[r²SCAN] orthorhombic PbGeO4 [Cmmm] (remark: doubtful: it includes the strain energy of another functional's geometry): formation energy per atom = -1.32 eV/atom
[PW91] cubic HfO2 [Fm-3m] (remark: doubtful: it includes the strain energy of another functional's geometry): formation energy per atom = -3.46 eV/atom; vs expt.: HfO2 (phase not stated): formation enthalpy = -1110 kJ/mol
[r²SCAN] SrPbTi2O6 [P4/mmm], +1% biaxial strain in the (001) plane: E_strained − E_unstrained = 2.463 meV/atom, mean in-plane stress (negative in compression) = 3.513 GPa
[GGA-PBEsol] orthorhombic W2MoSi6 [C222], +0.8% equibiaxial strain in (100): E_strained − E_unstrained = 2.704 meV/atom, mean in-plane stress (negative in compression) = 4.103 GPa
[GGA-PBE] orthorhombic ordered ZrSi0.5Ge0.5 [Pmmm], with the lattice vectors of Ti2SiGe (remark: without LO-TO splitting): ω_max(Γ) = 411 cm-1
[HSE] tausonite (SrTiO3): computed minimum direct energy gap = 3.565 eV; vs expt.: smallest direct gap = 3.77 eV (cubic perovskite, single crystal, 300 K, spectroscopic ellipsometry)
[GGA-PBE] ZrSiC2 [P63mc]: electron band mass = 0.22 m0
[GGA-PBEsol] monoclinic ZrTi2PdSi4 [Pm]: average distance from the Pd site to its 6 nearest neighbors = 2.628 Å
[PBE+SOC] Tl2O, 2D sheet, in-plane εxx = εyy = +3%: ionization energy = 4.49 eV
[r²SCAN] cubic PtGe [P2_13]: density of states N(E) averaged over approximately EF ± 0.2 eV = 0.296 states/eV per atom
[GGA-PBE] monoclinic WMo2AlN4 [Cm]: atomic volume = 12.5 Å3/atom
[GGA-PBE] NbTiSiGe [Pmmm]: density = 6.276 g/cm^3, mean NN distance = 2.607 Å, lattice parameter a = 3.618 Å, lattice constant b = 4.655 Å, c = 7.587 Å, average distance from the Nb site to its 12 nearest neighbors = 2.858 Å
[LDA] hexagonal KCdSb [P6_3mc] (remark: without LO-TO splitting): ω_max(Γ) = 166 cm-1
[GGA-PBEsol] cubic FeNi2O4 [Fd-3m] (remark: doubtful): atomic volume = 9.1 Å3/atom
[PBE+D3] InGa7Se4S4 [Cm], -1% uniaxial strain along [010]: atomic volume = 24.3 Å3/atom
[PET-OMAD-S (machine-learned potential)] trigonal ordered W0.5Mo0.5N [P3m1], sheared by +3% between the [1-100] and [11-20] axes: E_strained − E_unstrained = 4.438 meV/atom, shear stress = 4.986 GPa